Calculated properties

[r²SCAN+rVV10] Ag2ZrCl6 (space group No. 162): density = 3.82 g/cm³, cohesive energy = 3.73 eV/atom
[r²SCAN] Cs2SiF6 (space group No. 225): density = 3.86 g/cm³, energy above competing phases = -87 meV/atom, cohesive energy = 4.69 eV/atom
[r²SCAN+rVV10] cristobalite SiO2 (space group No. 92): volume = 13.5 Å³/atom [lab value: volume 14.11 Å³/atom (10 K, diffraction)]
[r²SCAN] Nb4CuSiSb2 (space group No. 140), (110) surface plane: surface energy = 1.08 J/m2
[r²SCAN] Mg4Cu3Sn4 (space group No. 115): volume = 21.1 Å³/atom
[GGA-PBE] ThB2 (space group No. 191), (10-11) surface plane: work function = 3.03 eV
[r²SCAN+D4] LaBi2O4Cl (space group No. 123): volume = 17.7 Å³/atom
[r²SCAN] KVO2(OH)2 (space group Fdd2): volume = 13.4 Å³/atom
[GGA-PBE] Cs3Cu4Se4 (space group P2/m), (101) surface: work function = 3.33 eV
[r²SCAN] LaLuO2Br2 (space group No. 51): density = 6.40 g/cm³, energy above competing phases = 33 meV/atom, cohesive energy = 5.96 eV/atom
[r²SCAN+rVV10] LaCrSe3 (space group Pnma): magnetic moment = 0.00 μB/atom
[r²SCAN+rVV10] CsAcBe4N4 (space group No. 125): density = 5.29 g/cm³, energy above competing phases = -27 meV/atom, cohesive energy = 5.09 eV/atom
[our DFT code (r²SCAN)] crystal of ZnO grown under hydrogen at 10^−0.5 bar, anion share 1 and a temperature of 1300 °C, with lithium doping of 10^18.3 per cm³ (remark: hydrogen from H2 or its compound with the anion, whichever gives it the lower chemical potential): Fermi level at 300 K = 0.162 eV, acceptor level = 0.234 eV, log10 of the solubility per cm³ = 21.21, supersaturation = -1.56 eV
[our DFT code (PBEsol)] Al2O3: α-Al2O3 with 1 C and 2 Ga added, and 1 Al and 1 O removed, in charge state −1, structure a600db: energy from the start = -0.67 eV
[PBEsol with the dimer method] Sn knocked out of GaSb at −2.5% strain: barrier against return = 1.13 eV
[r²SCAN+rVV10] BiPtI (space group No. 164): magnetic moment = 0.00 μB/atom
[r²SCAN+rVV10] KLiO2 (space group Cmme): volume = 12.2 Å³/atom
[VASP (PBE, half hole)] H3C–Si–CH2–Si–H dimers at +1.5% strain: Si 2p shift of the left atom = 0.68 eV, Si 2p shift of the right atom = 0.45 eV
[optB86b-vdW] TeSeI2 (space group No. 160): volume = 33.2 Å³/atom
[r²SCAN] Rb2Zr11NbTe8 (space group No. 65): volume = 29.6 Å³/atom
[VASP (PBEsol)] Cu2O grown at 650 °C (anion share 0) with Mg at a doping level of 10^15 cm⁻³ (remark: in holes, at the solubility limit): log10 of the doping limit per cm³ = 19.69
[r²SCAN] UVO5F (space group C2/m): magnetic moment = 0.00 μB/atom
[r²SCAN] Hf5GaGe3 (space group No. 193): magnetic moment = 0.00 μB/atom
[r²SCAN] Sr2Pd6Sb (space group No. 12), interstitial H atom: binding energy of one added H atom = 0.50 eV, volume that one added H atom takes up = 4.4 Å³, change of the cell's net moment with one H atom added = 0.00 μB
[r²SCAN] Ti3Nb2Ge3 (space group No. 193): density = 6.78 g/cm³, cohesive energy = 5.46 eV/atom, states at Fermi level = 0.65 per eV per atom
[GGA-PBEsol] Zr solute in Al at T = 550 °C: exchange barrier = 1.04 eV, attempt frequency = 5.48 THz
[r²SCAN] Tb2ThNi2 (space group No. 12), interstitial H atom (remark: 4f moments left out): binding energy of one added H atom = 0.75 eV, volume that one added H atom takes up = 0.6 Å³, change of the cell's net moment with one H atom added = 0.00 μB
[r²SCAN] ZrAu5Al2 (space group P4/mmm): formation energy = -0.38 eV/atom
[HSE (33% exact exchange) defect and phase energies in mass action] ZnTe doped with arsenic (10^18.62 cm⁻³) and aluminum (10^18.5 cm⁻³) at a growth temperature of 1000 °C and an anion share of 0.66 (remark: in holes, at the solubility limit): log10 of the doping limit per cm³ = 19.16
[VASP (PBEsol with hybrid band edges)] SnSe grown at 500 °C (anion share 1) with Na at a doping level of 10^19.9 cm⁻³: log10 of the holes per cm³ = 19.90, acceptor level = 0.00163 eV, log10 of the compensating charge per cm³ = 15.71, log10 of the solubility per cm³ = 20.05, supersaturation = -0.0575 eV
[GGA-PBE] MgPt8Ag (space group No. 12), (001) surface plane: surface energy = 1.24 J/m2
[our DFT code (r²SCAN)] SnS grown at 400 °C (anion share 1) with Na at a doping level of 10^19.3 cm⁻³: log10 of the holes per cm³ = 19.82, acceptor level = 0.00141 eV, log10 of the compensating charge per cm³ = 12.11, supersaturation = -0.249 eV